{"formula": "orthorhombic Sn₃GeO₈", "sg": "#71", "case": "Bi replacing Sn (site 2 of 2), 1 out of 6", "xc": "HSE03", "remark": "doubtful", "total magnetic moment per cell [μ_B]": 0.000, "maximum atom-resolved spin moment [μ_B]": 0.000}
{"formula": "orthorhombic SiGe", "sg": "#44", "case": "at a (110) biaxial strain of -1.2%", "xc": "DFT (r2SCAN)", "calculated largest spacing between adjacent energy levels near the Fermi level [eV]": 0.663, "calculated ε(lowest unoccupied) − ε(highest occupied) [eV]": 0.663, "experiment": "Si0.5Ge0.5 (alloy, amorphous): optical gap = 1.45 eV (film, hydrogenated a-Si,Ge:H, about 50 at.% Ge, glow discharge, Tauc plot)"}
{"formula": "Ge2Sb2Te5", "sg": "Cm", "case": "(010) surface, 12.0 Å film", "xc": "DFT (PBEsol)", "calculated E_gap [eV]": 0.25, "experiment": "bulk Ge2Sb2Te5 (alloy, P-3m1): optical gap = 0.5 eV (optical absorption edge)"}
{"formula": "orthorhombic FeNbO₄(010) surface", "sg": "#65", "case": "t_film = 6.7 Å", "xc": "DFT (PBEsol)", "remark": "not the ground state", "mean distance to the closest neighbouring atom [angstrom]": 1.929, "height difference between the highest and lowest nuclei in the film [angstrom]": 6.122, "minimum interatomic distance [angstrom]": 1.887}
{"formula": "monoclinic ZrSnS₄", "sg": "#10", "case": "two-dimensional crystal, 1 ML", "xc": "PBE+D3(BJ)", "mean distance to the closest neighbouring atom [angstrom]": 2.561, "distance between the outermost atomic planes [angstrom]": 2.950, "a-axis lattice constant [angstrom]": 3.648, "b lattice parameter [angstrom]": 6.401}
{"formula": "rock-salt CsCl(001) surface", "case": "t_film = 14.2 Å", "xc": "rVV10", "EA [eV]": 1.57}
{"formula": "V₂AlC MAX phase", "case": "In replacing Al, 1 out of 8", "xc": "DFT (r2SCAN)", "electronic density of states near the Fermi level (within about 0.4 eV) [states/eV per atom]": 0.550}
{"formula": "rhombohedral Ga₄AlP₂As₃(112̄0) surface", "sg": "#160", "case": "t_film = 5.9 Å", "xc": "DFT (PBE)", "EA [eV]": 4.85}
{"formula": "InN", "case": "thin film exposing the (101̄0) face, ≈12-Å-thick layer", "xc": "DFT (PBEsol)", "EA [eV]": 4.97}
{"formula": "rhombohedral BeCdSSe(112̄0) surface", "sg": "#160", "case": "t_film = 5.8 Å", "xc": "DFT (PBE)", "calculated E_gap [eV]": 2.30}
{"formula": "orthorhombic TiNbN₂", "sg": "#25", "xc": "DFT (PBE)", "electronic density of states near the Fermi level (within about 0.4 eV) [states/eV per atom]": 0.573, "Voigt–Reuss–Hill shear modulus [GPa]": 172.3, "isotropic Young's modulus in the Voigt–Reuss–Hill (VRH) scheme [GPa]": 428.5, "ν (Hill average)": 0.243}
{"formula": "NaCl-type CsH", "xc": "DFT (PBEsol)", "highest zone-center phonon frequency of the computed cell [cm^-1]": 488.3}
{"formula": "2H-SnS₂", "case": "two-dimensional crystal, 3-layer slab", "xc": "PBE+D3(BJ)", "ionisation energy [eV]": 6.68, "experiment": "SnS2 (P-3m1): ionisation energy = 6.54 eV"}
{"formula": "PtNi3Al4", "sg": "P4/mmm", "xc": "DFT (PBE)", "average volume per atom [Å³ per atom]": 12.8}
{"formula": "β-V₂O₅", "sg": "#11", "xc": "rev-vdW-DF2", "hole effective mass m_h* harmonically averaged over directions [m₀]": 2.658}
{"formula": "Al2NP", "sg": "R3m", "case": "(11-20) surface, 6.9 Å film", "xc": "hybrid DFT (HSE06)", "EA [eV]": 3.59}
{"formula": "monoclinic Sn₄Se₅S₃", "sg": "#8", "case": "two-dimensional crystal, 1 ML", "xc": "PBE+D3(BJ)", "hole effective mass m_h* harmonically averaged over directions [m₀]": 0.401}
{"formula": "CsCl-type LaHg", "xc": "DFT (PBE)", "remark": "doubtful", "electronic density of states near the Fermi level (within about 0.4 eV) [states/eV per atom]": 1.155}
{"formula": "GeSiO4", "sg": "Cmmm", "case": "(100) surface, 9.2 Å film", "xc": "DFT (r2SCAN)", "EA [eV]": 4.74}
{"formula": "orthorhombic MnCoNi₂(110) surface", "sg": "#47", "case": "t_film = 4.1 Å", "xc": "DFT (PBEsol)", "remark": "not the ground state; doubtful", "net magnetization [μB per atom]": 1.68}
{"formula": "corundum-type Cr₂O₃", "xc": "DFT (r2SCAN)", "maximum atom-resolved spin moment [μ_B]": 2.795, "experiment": "ordered moment = 2.76 μB (for Cr, extrapolated to 0 K)"}
{"formula": "YAlInN3", "sg": "P3m1", "case": "(11-20) surface, 9.7 Å film", "xc": "DFT (PBEsol)", "surface energy [J m-2]": 1.69}
{"formula": "trigonal Hf₂TiC₃", "sg": "#164", "xc": "DFT (PBEsol)", "formation energy [eV/atom]": -0.93}
{"formula": "MoS₂", "case": "P replacing S in a sheet, 1 out of 24", "xc": "DFT (r2SCAN)", "E_vac − E_F [eV]": 6.04}
{"formula": "Ba4Zr3SnO12", "sg": "P4/mmm", "case": "neutral Zr vacancy (site 1 of 2), 40-atom cell", "xc": "DFT (r2SCAN)", "mean radial shift ⟨Δr⟩ of the defect's first neighbours (negative if inward) [angstrom]": 0.086, "maximum displacement of a host atom from its unrelaxed position [angstrom]": 0.158}
{"formula": "KF", "sg": "Fm-3m", "xc": "DFT (PBEsol)", "average volume per atom [Å³ per atom]": 18.5, "experiment": "volume = 19.11 Å³/atom (diffraction)"}
{"formula": "rhombohedral AlCu(101̄0) surface", "sg": "#166", "case": "t_film = 6.3 Å", "xc": "DFT (PBEsol)", "electronic density of states near the Fermi level (within about 0.2 eV) [states/eV per atom]": 0.331}
{"formula": "xenotime-type ScPO₄", "xc": "DFT (PBE)", "a-axis lattice constant [angstrom]": 6.673, "lattice constant c [angstrom]": 5.822, "volumetric mass density [g/cm^3]": 3.585, "mean distance to the closest neighbouring atom [angstrom]": 1.659, "average bond length from P to its 4 closest atoms [angstrom]": 1.553, "experiment": "a = 6.574, c = 5.791 Å (zircon), density = 3.7 g/cm³ (tetragonal)"}
{"formula": "orthorhombic BC₂N(110) surface", "sg": "#17", "case": "t_film = 12.8 Å", "xc": "DFT (PBEsol)", "ionisation energy [eV]": 5.55}
{"formula": "BN", "case": "C substituting for N in a sheet, 1 in 16", "xc": "DFT (PBE)", "total magnetic moment per cell [μ_B]": 1, "maximum atom-resolved spin moment [μ_B]": 0.184}
{"formula": "rhombohedral In₄GaP₅(112̄0) surface", "sg": "#160", "case": "t_film = 6.2 Å", "xc": "DFT (r2SCAN)", "ionisation energy [eV]": 5.48}
{"formula": "tetragonal Na₆AsPS₈", "sg": "#81", "xc": "HSE06@PBE", "calculated E_gap [eV]": 2.73}